First-principles data

## InAs (indium arsenide) [P4_2/mnm]
r2SCAN meta-GGA results
lattice constant a: 7.452 Å
lattice constant c: 4.329 Å
density: 5.243 g/cm³
mean distance to the nearest neighbour: 2.627 Å
mean distance from In to its 4 nearest neighbours: 2.650 Å
measured: InAs (zincblende, F-43m): density = 5.7 g/cm³ (298 K)

## rock-salt strontium oxide, pressurized to 16 GPa
AM05 results
volume: 15 Å³/atom
measured: SrO (Fm-3m) at ambient pressure: volume = 17.01 Å³/atom (diffraction)

## ScAgSSe [Cm], (010) biaxial strain, ε = -1%
MACE-MPA-0 (machine-learned potential) results
volume: 21 Å³/atom

## Cd2BiSbO6 [R-3], on the lattice of Zn2BiSbO6
r2SCAN+D3(BJ) results
lowest optical phonon at the zone centre (negative if imaginary): 76.30 cm⁻¹
mean electronic relative permittivity: 4.734
long-wavelength refractive index (mean over directions): 2.176
birefringence (extraordinary less ordinary index): 0.088

## In4PN2Sb [P-4m2]
r2SCAN meta-GGA results
lowest optical phonon at the zone centre (negative if imaginary): 36.03 cm⁻¹

## SrSnP2O8 [P-3]
HSE06 hybrid DFT results
computed band gap: 5.9 eV
measured: SrSnP2O8 (phase not stated): optical gap = 3.76 eV (UV absorption edge, UV-Vis absorption)

## B2Se3 [Cmc21]
r2SCAN meta-GGA results
volume: 17 Å³/atom

## AlBP2 [P-4m2], (001) biaxial strain, ε = +0.5%
PET-OMAD-S (machine-learned potential) results
mean lattice thermal conductivity at 300 K: 93.64 W/(m K)
lattice thermal conductivity across the c axis at 300 K: 101.1 W/(m K)
lattice thermal conductivity along the c axis at 300 K: 78.65 W/(m K)
mean lattice thermal conductivity at 300 K with a single isotope of each element: 95.03 W/(m K)

## palladium lead fluoride PdPbF6 [R-3m]
PBEsol+DMFT results
largest lasting moment of a d shell in the paramagnet: 0.055 μB
largest instantaneous moment of a d shell: 1.019 μB

## Cu2Au3Sn intermetallic [C2/m]
PET-OMAD-S (machine-learned potential) results
bulk modulus: 114 GPa

## Ti2SnAsTe2 [P-4m2]
r2SCAN meta-GGA results
density of states within about 0.2 eV of the Fermi level: 0.426 states/eV per atom

## LaScNi2Al2 intermetallic [P-3m1]
MACE-MPA-0 (machine-learned potential) results
volume: 19 Å³/atom